Within PBEsol+U, an atomically thin sheet of PuCl3 is found to have a computed bandgap energy of 2.65 eV.
Within optB88-vdW, Pb3HgS4 [No. 215] is found to have a softest optical mode frequency at q = 0 (negative if unstable) of -26.11 cm^-1.
Within OFR2, K2AlF6 [No. 164] (at 5 GPa) is found to have a DOS within ~0.2 eV of E_F of 1.352 states/eV per atom.
C6H2F4O2 [No. 14] (+3% biaxial strain in the (010) plane) was studied in GLLB-SC, where its effective mass of electrons equals 0.76 m_0.
Within r2SCAN, Cs3VO2S2 [No. 44] (remark: doubtful) is found to have a hole effective mass m_h* harmonically averaged over directions of 1.983 m_0.
MgZnMo2N4 [No. 164] was studied in PBEsol, where its elastic stiffness constant C13 equals 96.15 GPa, its elastic stiffness constant C33 equals 593.7 GPa, its elastic stiffness constant C44 equals 62.25 GPa, its isotropic Poisson ratio (VRH) equals 0.292, its polycrystalline longitudinal sound velocity equals 7.759 km/s and its aggregate shear-wave velocity V_S equals 4.205 km/s.
Within PBEsol, Cd6InSb [No. 139] is found to have a softest optical mode frequency at q = 0 (negative if unstable) of 23.12 cm^-1.
Sn8S5SeTe2 [No. 10] was studied in MACE-MPA-0 (machine-learned potential), where its G_VRH equals 18.77 GPa, its Hill-averaged Young's modulus equals 48.78 GPa, its isotropic Poisson ratio (VRH) equals 0.300, its polycrystalline longitudinal sound velocity equals 3.461 km/s, its aggregate shear-wave velocity V_S equals 1.851 km/s and its Debye temperature derived from elastic moduli equals 204.2 K.
Within PBEsol, CoNiRu6 [Cmmm] (on the lattice of CoNiCu6) is found to have a total magnetic moment per atom of 0.29 μ_B/atom.
Nb2MoRu [No. 225] was studied in HSE06, where its compression modulus equals 254 GPa.
Within HSE06, Ba2GaNbO6 [No. 123] (remark: doubtful) is found to have a hole effective mass m_h* harmonically averaged over directions of 1.441 m_0.
L12 Pt3Al (+1.6% biaxial strain in the (110) plane) was studied in MN12-SX, where its DOS within ~0.2 eV of E_F equals 0.489 states/eV per atom and its average Fermi velocity equals 5.358 10⁵ m/s.
GeS [No. 129] was studied in TASK, where its 50th-percentile optical transition energy equals 2.780 eV.
Within PBEsol, LuAgOSe [No. 129] is found to have an effective mass of electrons of 0.15 m_0.
MnCo3Pd [Imm2] was studied in PBEsol+DMFT, where its maximum PM-phase persistent d-shell moment equals 1.822 Bohr magnetons, its instantaneous d-shell moment (maximum over sites) equals 2.676 Bohr magnetons and its quasiparticle mass renormalisation equals 2.448.
C16H4Cl4N4 [No. 2] was studied in r²SCAN+D3(BJ), where its effective mass of electrons equals 4.12 m_0.
AgCuAl2S4 [No. 121] (at 5 GPa) was studied in PBEsol, where its computed direct band gap equals 1.537 eV.
Within r2SCAN, TiCuAgF8 [No. 156] (at 4 GPa) is found to have a computed bandgap energy of 0.00 eV.
Within PET-OMat-S (machine-learned potential), PbTeWO6 [No. 143] is found to have a G_VRH of 24.64 GPa, a Hill-averaged Young's modulus of 62.10 GPa, an elastic stiffness constant C11 of 124.3 GPa, an elastic stiffness constant C12 of 57.76 GPa, an elastic stiffness constant C13 of 17.01 GPa and an elastic stiffness constant C33 of 38.97 GPa.
RbKC2O2 [No. 63] (+1.5% uniaxial strain along [010]) was studied in CHGNet 0.3.0 (machine-learned potential), where its cell volume per atom equals 18.0 A^3/atom.
Within MS-B86bl, HgFeC4N4S4 [No. 82] is found to have a computed bandgap energy of 0.00 eV.
Within HSE06, TiNiAl3 [P3m1] (on the lattice of TiAgAl3) is found to have a computed bandgap energy of 0.00 eV.
TiWNiCu [No. 6] was studied in HSE06, where its DOS within ~0.2 eV of E_F equals 0.425 states/eV per atom.
C9H6AuClN3PS3 [P-1] (at 2 GPa) was studied in r²SCAN+D3(BJ), where its cell volume per atom equals 12.4 A^3/atom. Measurements on C9H6AuClN3PS3 (P-1) at ambient pressure find a volume of 14.03 Å³/atom (100 K, diffraction).
Within r²SCAN+SOC, In7Te [Fm-3m] (+1.6% uniaxial strain along [111], other dimensions held) (remark: doubtful: the k-mesh, or the interpolation on it, may be too coarse) is found to have a DOS within ~0.2 eV of E_F of 0.359 states/eV per atom.
Mg2CdZnTe4 [No. 121] (+2% biaxial strain in the (001) plane, other dimensions held) was studied in M08-SO, where its computed direct band gap equals 3.387 eV.
Within PET-OMat-S (machine-learned potential), BaZn2Si [No. 63] is found to have a compression modulus of 39 GPa.
CoNiCu [No. 107] was studied in EAM (force field), where its Debye temperature derived from elastic moduli equals 418.6 K.
orthorhombic MnAl6 was studied in PBEsol+DMFT, where its maximum PM-phase persistent d-shell moment equals 0.216 Bohr magnetons, its instantaneous d-shell moment (maximum over sites) equals 1.890 Bohr magnetons and its quasiparticle mass renormalisation equals 1.206.
Within PBEsol, Nb7Mo [No. 123] (+1.5% biaxial strain in the (110) plane) is found to have a DOS within ~0.2 eV of E_F of 1.259 states/eV per atom and a mean in-plane stress (negative in compression) of 2.206 GPa.
LaCr4Se8 [No. 166] (spins ferromagnetic) was studied in HSEsol, where its largest on-site spin moment equals 3.176 Bohr magnetons.
Sr6SnSiNF [No. 216] was studied in PBEsol, where its polycrystalline longitudinal sound velocity equals 4.463 km/s, its aggregate shear-wave velocity V_S equals 2.779 km/s and its Debye temperature derived from elastic moduli equals 305.2 K.